First-principles data

compound & space group & case & functional & remark & calculated direct band gap [eV] & expt. \\
\hline
TiSi₂O₆ & C2 & - & r²SCAN & - & 4.637 & - \\
Ti₄CaSrPb₂O₁₂ & I4/mmm & - & r²SCAN & - & 2.431 & - \\
Rb4GeS4 & P-43m & -4.5% biaxial strain in the (001) plane & vdW-DF2 & - & 2.311 & - \\
TaLaBa₂O₆ & C2/m & - & GGA-PBE & - & 3.703 & - \\
Al₅InP₂As₄ & Pmm2 & -1.2% biaxial strain in the (010) plane & HSE06@PBE & - & 1.874 & - \\
ordered In₀.₅Al₀.₅P & P3m1 & +0.5% biaxial strain in the (0001) plane & GGA-PBEsol & - & 1.191 & In0.5Al0.5P (alloy, F-43m): smallest direct gap 2.61 eV (film, 6e+17 carriers per cm³, p-type cladding layer in laser structure, photoreflectance) \\
BiSrO₂I & Cmcm & -1.5% uniaxial strain along [100] & HSE06@PBE & - & 4.280 & - \\
GeSiO4 & P21212 & - & GGA-PBEsol & - & 3.333 & - \\
MgCdPI & P3m1 & +1% biaxial strain in the (0001) plane & PBEsol+D3(BJ) & - & 0.592 & - \\
anti-CdCl2-type Cs₂O & - & at 2 GPa & HSE06@PBE & - & 3.560 & Cs2O (R-3m) at ambient pressure: smallest direct gap 2.2 eV (powder, 4.2 K, optical absorption) \\
cubic HfO₂ & - & - & GGA-PBEsol & - & 3.640 & HfO2 (phase not stated): smallest direct gap 5.9 eV \\
Ca₄AsNbS₈ & C2/m & - & HSE & doubtful: the gap is so narrow that the bands may be crossed or inverted & 0.744 & - \\
Ba3ZrTi2O9 & P4mm & +2.25% biaxial strain in the (001) plane, other dimensions held & GGA-PBEsol & - & 1.921 & - \\
Sb₂SSe₂ & P3m1 & at 3 GPa & B3PW91 & - & 0.822 & Sb2SSe2 (alloy, Pnma): band gap 1.25 eV (nanostructure, optical absorption) \\
zinc-blende AlAs & F-43m & +1.2% uniaxial strain along [001] & PBE0@PBE & - & 3.131 & unstrained AlAs (zincblende, F-43m): smallest direct gap 2.95 eV (300 K) \\
Li₃InO₂ & R-3m & at 7.5 GPa & GGA-PBE & - & 1.084 & - \\